Simulation summary

Formula & Space group & experiment & Theory & Remark & Result \\
\hline
molybdenum (Mo) & Fd-3m & Mo (Im-3m): volume = 15.58 Å³/atom (diffraction) & r2SCAN & - & volume 16.2 Å³ per atom \\
NbZr3C4 & Pmmm & - & PBEsol & - & K$_0$ 257 GPa \\
TiZrHfTeSe$_5$ & P1 & - & optB88-vdW & doubtful: it includes the strain energy of another functional's geometry & enthalpy of formation -1.22 eV/atom \\
Ta$_2$AlLuO$_8$ & Cmmm & - & r2SCAN & - & enthalpy of formation -3.28 eV/atom \\